Computed values

## C8H6Br4 (P-1), at 6 GPa
rVV10 results
cell volume per atom: 12 Å³/atom
measured: C8H6Br4 (P-1) at ambient pressure: volume = 14.70 Å³/atom (100 K, diffraction)

## ordered Mg0.375Hg0.625S (R3m, no. 160)
MACE-MPA-0 (machine-learned potential) results
enthalpy of formation: -0.6 eV/atom

## IrCo7 (Fm-3m, no. 225)
LDA results
net magnetization: 1.3 μB per atom

## Li2CoCrO4 (C2/m, no. 12), under uniaxial strain of +1.5% in the [001] direction, other dimensions fixed
HSE06 results
calculated VBM–CBM gap: 3.7 eV

## ZrMoSn2S8 (C2/m, no. 12), +2.4% strain applied along the [100] axis
r2SCAN results
distance from molybdenum to the furthest atom in its first coordination sphere: 2.437 Å
average lateral strain: -0.558 %

## Pb3Zn3S2Se4 (Cm, no. 8)
mBJ results
calculated lowest direct bandgap: 1.946 eV

## γ-MoC (P-6m2)
BEEF-vdW results
density of states N(E) averaged over approximately E_F ± 0.2 eV: 0.219 states/eV per atom
average electron speed at the Fermi level: 5.486 10⁵ m/s

## Sc5Sb4Se (I4/m)
HSEsol results
density of states N(E) averaged over approximately E_F ± 0.2 eV: 0.204 states/eV per atom

## ordered GeSe0.5Te0.5, nanosheet, +3% uniaxial strain along the shortest lattice vector
LDA results
remark: doubtful
valence band maximum below the vacuum level: 4.4 eV

## CI3F (Pnma, no. 62), at 6 GPa
HSE06+D3 results
calculated VBM–CBM gap: 2.6 eV

## Cd3NbAu4 (P4/mmm, no. 123)
r2SCAN results
calculated VBM–CBM gap: 0.0 eV

## Hg2GeTe4 (I-4, no. 82), biaxially strained by -3% in the (100) plane, cell otherwise fixed
HSE06 results
mean NN distance: 2.654 Å
min. Te–1NN distance: 2.585 Å
distance from tellurium to the furthest atom in its first coordination sphere: 2.837 Å